| crystal | space group | system | theory | remark | result | experiment |
|---|---|---|---|---|---|---|
| HgSbSe$_2$ | R$\bar{3}$m, rhombohedral | - | DFT (PBEsol) | - | DOS within ~0.2 eV of E$_F$ 0.514 states/eV per atom; average Fermi velocity 6.714 10⁵ m/s | - |
| HfRh$_3$ | Pm$\bar{3}$m, cubic | - | DFT (PBEsol) | - | DOS within ~0.2 eV of E$_F$ 0.893 states/eV per atom; average Fermi velocity 4.281 10⁵ m/s | - |
| HfZr$_2$CN$_2$ | Immm, orthorhombic | - | DFT (PBEsol) | - | DOS within ~0.2 eV of E$_F$ 0.274 states/eV per atom | - |
| ScNb$_2$AsS$_4$ | P$\bar{3}$m1, trigonal | - | DFT (PBEsol) | doubtful | DOS within ~0.2 eV of E$_F$ 0.268 states/eV per atom | - |
| Hf2VNbN4 | P-6m2 | on the lattice of Hf2TaNbN4 | DFT (PBEsol) | - | DOS within ~0.2 eV of E$_F$ 0.457 states/eV per atom | - |
| WC | R3m, rhombohedral | -3.6% biaxial strain in the (0001) plane, other dimensions held | DFT-LDA | - | DOS within ~0.2 eV of E$_F$ 0.365 states/eV per atom; average Fermi velocity 4.863 10⁵ m/s; energy difference ΔE with respect to the unstrained lattice 82.81 meV atom⁻¹; average in-plane stress (σ$_{xx}$ + σ$_{yy}$)/2 (tensile > 0) -40.09 GPa | - |
| Ti5NiBSi2 | Amm2 | +2% biaxial strain in the (001) plane | DFT (PBE) | - | DOS within ~0.2 eV of E$_F$ 0.932 states/eV per atom | - |
| HfNb3N4 | Pmm2 | +1.5% biaxial strain in the (010) plane | DFT-LDA | - | DOS within ~0.2 eV of E$_F$ 0.348 states/eV per atom | - |
| WC-type NbN | - | - | DFT (PBE) | - | DOS within ~0.2 eV of E$_F$ 0.113 states/eV per atom; G$_{Hill}$ 213.0 GPa; E$_{VRH}$ 521.0 GPa; elastic modulus C$_{11}$ 565.2 GPa; elastic modulus C$_{12}$ 204.9 GPa; elastic modulus C$_{13}$ 132.1 GPa | NbN (hexagonal): Young's modulus 480 GPa; NbN (phase not stated): shear modulus 156 GPa (isotropic average) |
| GeSi$_3$C$_3$Sn | P3m1, trigonal | +0.5% uniaxial strain along [1-100] | DFT (PBEsol) | - | DOS within ~0.2 eV of E$_F$ 0.167 states/eV per atom | - |
| C15 CaAl2 | Fd-3m | at 1 GPa | LAK | - | DOS within ~0.2 eV of E$_F$ 0.393 states/eV per atom | - |
| MnCoFe$_2$ | C2/m, monoclinic | - | DFT (PBEsol) | doubtful | DOS within ~0.2 eV of E$_F$ 1.575 states/eV per atom; average Fermi velocity 2.478 10⁵ m/s; spin polarization near the Fermi level 1.52 %; largest on-site spin moment 1.248 μ_B | - |
| LuCoMnO$_4$ | R3m, rhombohedral | - | DFT (PBE) | doubtful | DOS within ~0.2 eV of E$_F$ 0.143 states/eV per atom; spin polarization near the Fermi level -46.49 % | - |
| SnPb$_2$CGe$_2$ | I$\bar{4}$m2, tetragonal | - | RPBE | - | DOS within ~0.2 eV of E$_F$ 0.336 states/eV per atom | - |
| PbZnBiCl | P-6m2 | +2% biaxial strain in the (0001) plane | rev-vdW-DF2 | - | DOS within ~0.2 eV of E$_F$ 0.285 states/eV per atom; average in-plane stress (σ$_{xx}$ + σ$_{yy}$)/2 (tensile > 0) 1.423 GPa | - |
| Al | - | - | r2SCAN meta-GGA | - | DOS within ~0.2 eV of E$_F$ 0.368 states/eV per atom; G$_{Hill}$ 41.58 GPa; E$_{VRH}$ 108.6 GPa; energy relative to the P63/mmc phase -16.30 meV atom⁻¹; VRH Poisson's ratio 0.306; longitudinal sound velocity v$_l$ (polycrystalline) 7.256 km/s | shear modulus 26 GPa (bulk), Young's modulus 69 GPa (bulk), Poisson's ratio 0.33 (fcc), longitudinal speed of sound 6.42 km/s (polycrystal, 295 K) |